Computed values

crystal, symmetry, system, method, remark, result, measured
wurtzite GaP, P63mc, at 4 GPa, GLLB-SC, -, directionally averaged hole effective mass (harmonic mean) 0.317 mₑ, "GaP (zincblende, F-43m) at ambient pressure: hole mass 0.5 m_e (300 K)"
HfZr2Ag, P4/mmm, (110) plane strained biaxially by -1%, AM05, -, DOS within ~0.2 eV of EF 0.832 states/eV per atom; average band velocity magnitude at EF 2.857 10⁵ m/s, -
C10H4N4S4, P21/c, external pressure of 4 GPa, HSE06+D3, -, electron effective mass m* 2.94 mₑ, -
Sn, Cmcm, -, r2SCAN+D3(BJ), -, cell volume per atom 38 Å^3/atom, Sn (I41/amd): volume 27.05 Å³/atom (diffraction)
C20H8N2S4, P21, external pressure of 6 GPa, rVV10, -, cell length a 12.41 Å; unit-cell parameter b 3.552 Å; c-axis length 14.97 Å; calculated density 2.039 g/cm³; mean nearest-neighbor separation 1.278 Å; shortest S–neighbor distance in the first coordination shell 1.731 Å, "C20H8N2S4 (P21): a = 12.581 Å (single crystal, 298 K, single-crystal X-ray diffraction, on the paper's own axes)"
Pt2SSeTe2, R3m, -, optB88-vdW, -, theoretical E_gap 0.0 eV, -
ScOCl, C2/m, -, rVV10, -, theoretical E_gap 3.8 eV, -
Ru2AgCu3, Amm2, +1.5% uniaxial strain along [001], r²SCAN, -, DOS within ~0.2 eV of EF 1.050 states/eV per atom; E_strained − E_unstrained 1.265 meV/atom; uniaxial normal stress (compression negative) 1.918 GPa, -
Ir2CoNiAl4, P4mm, -, GGA-PBEsol, -, magnetization M 0.1 μB/atom, -
GaB2NAs2, P3m1, -, HSE, -, cell volume per atom 13 Å^3/atom, -
MgCd2Zn3S6, P3m1, "7% unlike-species pairs, P3m1 ordering", PET-MAD-S 1.6+D3(BJ) (machine-learned potential), -, formation energy from the elements -1.1 eV per atom, -
LuAgO2, P63/mmc, -, MACE-MPA-0 (machine-learned potential), -, formation energy from the elements -2.5 eV per atom, -
NbIr2Cu3Al2, P3m1, -, LDA, -, theoretical E_gap 0.0 eV, -
Ni2AuTe6, P-31m, -, r²SCAN, -, formation energy from the elements -0.2 eV per atom, -
RbAu2PSe4, I222, -, GGA-PBEsol, -, electron effective mass m* 0.64 mₑ, -
Ca2NbBiO6, R3, -, MACE-MPA-0 (machine-learned potential), -, cell volume per atom 15 Å^3/atom, -
TiAu4, I4/m, -, HSEsol, -, cell volume per atom 16 Å^3/atom, -
Hf2TeSH2Br2, Pm, -, rev-vdW-DF2, -, energy at which optical absorption first reaches 10 per micrometre 1.995 eV; 589 nm reflectivity 33.24 %; index of refraction at 589 nm 3.582; k (589 nm) 0.682; index of refraction at 193 nm 2.054; k (193 nm) 2.077, -
hexagonal FeGe, -, -, MACE-MPA-0 (machine-learned potential), -, cell volume per atom 14 Å^3/atom, FeGe (P213): volume 12.89 Å³/atom (diffraction)
Sb2STe2, P2/m, under uniaxial strain of +2% in the [010] direction, B3PW91, -, theoretical min. direct gap 0.948 eV; median optical transition energy 2.614 eV, -
Nb5Cd2, I4/mmm, -, GGA-PBEsol, -, cell volume per atom 18 Å^3/atom, -
Ga13P2, R-3m, -, PET-MAD-S 1.6 (machine-learned potential), -, cell volume per atom 23 Å^3/atom, -
Pd3S, Cmcm, -1.5% uniaxial strain along [100], r²SCAN, -, cell volume per atom 16 Å^3/atom, -
BiGaWO6, P312, -, PET-OMAD-S+D3(BJ) (machine-learned potential), -, polycrystalline shear modulus in the Voigt-Reuss-Hill approximation 61.23 GPa; isotropic Young's modulus in the Voigt–Reuss–Hill (VRH) scheme 160.4 GPa; elastic stiffness c11 264.3 GPa; elastic stiffness c12 123.6 GPa; elastic stiffness c13 97.17 GPa; elastic stiffness c33 158.2 GPa, -
Ag3ClI2, Imm2, -, r²SCAN, -, directionally averaged hole effective mass (harmonic mean) 0.598 mₑ; polycrystalline shear modulus in the Voigt-Reuss-Hill approximation 3.81 GPa; isotropic Young's modulus in the Voigt–Reuss–Hill (VRH) scheme 10.95 GPa; VRH Poisson's ratio 0.439; longitudinal acoustic velocity (polycrystalline average) 2.579 km s⁻¹, -
YCo3Ni2, P6/mmm, spins parallel, SOGGA, -, theoretical E_gap 0.0 eV, -
Ge3Si3N8, R3, under uniaxial strain of +1.5% in the [0001] direction, LDA, -, theoretical E_gap 3.0 eV, -
Cs4Ag2PBi, Amm2, -, GGA-PBEsol, without LO-TO splitting, ω_max(Γ) 297 cm-1, -
Ir5Ni2Si2Ge2, P3m1, with the lattice vectors of Co5Ni2Si2Ge2, GGA-PBEsol, -, theoretical E_gap 0.0 eV, -
Sc3InGaN5, Imm2, -, PET-MAD-S 1.6 (machine-learned potential), -, cell volume per atom 11 Å^3/atom, -
YGe2TaO8, I-4m2, under uniaxial strain of +3% in the [001] direction, LAK, -, cell volume per atom 12 Å^3/atom, -
InSb3S2Te4, Pm, +1% biaxial strain in the (001) plane, HSE06+D3, -, maximum first-shell bond length around indium 3.548 Å; out-of-plane strain normal to (001) -1.130 %, -